First-principles data

We ran r2SCAN on HgAg2SiSe3Te (space group Cm, #8) and found that its lowest q = 0 optical phonon frequency ν_opt (minus sign if imaginary) is 11.71 1/cm. We ran GW (G0W0 from HSE06) on ordered In0.25Al0.75P (space group P-4m2, #115) and found that its calculated direct gap Eg,dir is 2.594 eV. When Zn5SSe3Te (space group Imm2) is calculated with SG4, the CBM effective mass is 0.10 m0. When fct PtFe is calculated with HSE06, the magnetic moment per atom is 1.88 μ_B/atom. When it is measured, the net moment is 1.7 μB/atom. We ran r2SCAN on NaCl-type ScSe (under biaxial strain of +1% in the (001) plane) and found that its mass density is 4.968 g/cm3, its ⟨dNN⟩ is 2.724 angstrom, its shortest bond length from Sc to its first coordination sphere is 2.724 angstrom, its first-shell Sc bond distance (max.) is 2.757 angstrom and its strain component in the direction normal to (001) is -0.222 %. When BeZnSn2N4 (space group I-4) is calculated with r2SCAN, the mean atomic volume is 12.2 Å³ per atom. When NbLi3S3Te (space group R3m, #160) ((0001) plane strained biaxially by +2%, remaining dimensions unchanged) is calculated with PBEsol (remark: without LO-TO splitting), the maximum zone-center phonon frequency (no LO-TO splitting) is 469 1/cm. We ran BEEF-vdW on RhIr3 (space group Cmmm) and found that its mean atomic volume is 14.5 Å³ per atom.